Task: estimate the r²SCAN result for TiWCo₉Cu (R3m) (+1.5% uniaxial strain along [1-100], other dimensions held) (remark: doubtful).
Answer: density of states within about 0.4 eV of the Fermi energy 0.819 states/eV per atom, spin polarization near the Fermi level -63.06 %, maximum spin magnetic moment on a single atom 1.664 Bohr magnetons, total energy per atom referenced to zero strain 2.697 meV per atom and longitudinal stress in uniaxial tension (+) or compression (−) 4.815 GPa

Task: estimate the OFR2 result for V4Pd5Pt3 (C2) (+3% biaxial strain in the (001) plane).
Answer: density of states within about 0.4 eV of the Fermi energy 0.833 states/eV per atom

Task: estimate the HSE06 result for ordered WPbS₂.₅Se₁.₅ (P3m1).
Answer: density of states within about 0.4 eV of the Fermi energy 0.249 states/eV per atom

Task: estimate the r²SCAN result for Hg₅Be₂Te₇ (R3̄m) (remark: doubtful).
Answer: density of states within about 0.4 eV of the Fermi energy 0.461 states/eV per atom

Q: What does AM05 give for Si₃GeSn₂ (P3m1) (-1% biaxial strain in the (0001) plane)?
A: The density of states within about 0.4 eV of the Fermi energy is 0.181 states/eV per atom.

Task: estimate the r²SCAN result for MnCo₇ (P4/mmm).
Answer: density of states within about 0.4 eV of the Fermi energy 0.844 states/eV per atom, spin polarization near the Fermi level -61.78 % and maximum spin magnetic moment on a single atom 3.648 Bohr magnetons

Q: What does r2SCAN+SOC give for Mg4Ir4Ga2SiGe (I4mm)?
A: The density of states within about 0.4 eV of the Fermi energy is 0.258 states/eV per atom.

Q: What does HSE06 give for Y5Ti3N8 (R-3m) (-0.8% uniaxial strain along [1-100])?
A: The density of states within about 0.4 eV of the Fermi energy is 0.219 states/eV per atom, the total energy per atom referenced to zero strain is 0.902 meV per atom and the longitudinal stress in uniaxial tension (+) or compression (−) is -2.938 GPa.

Task: estimate the r²SCAN result for iron chromium sulfide (FeCr₂S₄) (Fd3̄m) (+1% uniaxial strain along [001]).
Answer: density of states within about 0.4 eV of the Fermi energy 0.361 states/eV per atom, spin polarization near the Fermi level 96.30 % and maximum spin magnetic moment on a single atom 3.209 Bohr magnetons
In experiments on FeCr2S4 (Fd-3m), the ordered moment is 3.69 μB (for Fe, at 4 K, by neutron diffraction, on a powder).

Q: What does LDA give for Ag₈In₃Bi (R3m) (remark: doubtful: the k-mesh, or the interpolation on it, may be too coarse)?
A: The density of states within about 0.4 eV of the Fermi energy is 0.301 states/eV per atom.

Task: estimate the HSE06 result for Zr₂FeAl₃ (P6₃/mmc) (remark: not the ground state).
Answer: density of states within about 0.4 eV of the Fermi energy 0.533 states/eV per atom and spin polarization near the Fermi level -3.36 %

Task: estimate the r²SCAN result for B₅AlP₅As (P3m1) (-1.5% uniaxial strain along [11-20]).
Answer: density of states within about 0.4 eV of the Fermi energy 0.086 states/eV per atom, total energy per atom referenced to zero strain 2.986 meV per atom and longitudinal stress in uniaxial tension (+) or compression (−) -4.611 GPa

Task: estimate the r2SCAN+rVV10 result for ordered ZrPtTe₁.₅Se₂.₅ (Pm) (+1.6% uniaxial strain along [010], other dimensions held).
Answer: density of states within about 0.4 eV of the Fermi energy 0.186 states/eV per atom, total energy per atom referenced to zero strain 2.401 meV per atom and longitudinal stress in uniaxial tension (+) or compression (−) 1.909 GPa

Task: estimate the rVV10 result for ZrW₄Se₁₀ (P3̄m1) (on the lattice of ZrTi4Se10).
Answer: density of states within about 0.4 eV of the Fermi energy 0.532 states/eV per atom

Q: What does HISS give for Cr₂Au₅Si (Pbam) (remark: not the ground state)?
A: The density of states within about 0.4 eV of the Fermi energy is 0.264 states/eV per atom, the spin polarization near the Fermi level is 5.15 % and the maximum spin magnetic moment on a single atom is 3.986 Bohr magnetons.

Task: estimate the r2SCAN+rVV10 result for Ru4SiGe (Pmn21).
Answer: density of states within about 0.4 eV of the Fermi energy 0.774 states/eV per atom

Task: estimate the r2SCAN+rVV10 result for Mg₃Y₂Lu₂Co₂ (C2/m) (C2/m order with 75% unlike pairs).
Answer: density of states within about 0.4 eV of the Fermi energy 0.816 states/eV per atom

Task: estimate the r²SCAN result for Ti9Mn3CN2 (P-3m1).
Answer: density of states within about 0.4 eV of the Fermi energy 0.731 states/eV per atom, spin polarization near the Fermi level -29.71 % and maximum spin magnetic moment on a single atom 3.953 Bohr magnetons

Q: What does r²SCAN give for La5Sn2O12 (C2/m)?
A: The density of states within about 0.4 eV of the Fermi energy is 0.869 states/eV per atom.

Q: What does PBEsol give for CdVF₆ (Fm3̄m) (spins alternating (001) planes)?
A: The density of states within about 0.4 eV of the Fermi energy is 0.526 states/eV per atom, the maximum spin magnetic moment on a single atom is 0.825 Bohr magnetons and the energy relative to the ferromagnetically initialized configuration is 7.26 meV per V atom.

Task: estimate the HSE06 result for La₂Y₃PdPt (P1̄).
Answer: density of states within about 0.4 eV of the Fermi energy 0.914 states/eV per atom

Q: What does LDA give for Ti₄MoGeSi₂ (Cmmm)?
A: The density of states within about 0.4 eV of the Fermi energy is 0.746 states/eV per atom.

Q: What does TM give for Pt5Cu7 (Cm)?
A: The density of states within about 0.4 eV of the Fermi energy is 0.632 states/eV per atom.

Task: estimate the r²SCAN result for TiAu₄ (Pnma) (+1.5% biaxial strain in the (001) plane).
Answer: density of states within about 0.4 eV of the Fermi energy 0.432 states/eV per atom and mean in-plane normal stress in the tension-positive convention 3.589 GPa